Computed values

Within DFT-PBEsol, rock-salt tantalum monocarbide [Fm-3m] is found to have a K_0 of 346 GPa. In experiments on it, the bulk modulus is 344 GPa (room-temperature experiment of Brown et al. 1966).
Within optB88-vdW, delafossite AgCrO2 [R-3m] (remark: not the ground state) is found to have a magnetization M of 0.8 μ_B/atom.
Within PET-OMat-S (machine-learned potential), ordered NiGe0.5Si0.5 [Pmm2] is found to have a formation energy of -0.3 eV per atom.
Within DFT-PBE, the (110) surface of MnFe2Ni [Pmmm] (4.1 Å film) is found to have a DOS near E_F (about ±0.2 eV) of 1.128 states/eV per atom, a spin polarisation in the vicinity of the Fermi level of -68.44 % and a largest local magnetic moment (spin contribution) of 3.615 μB.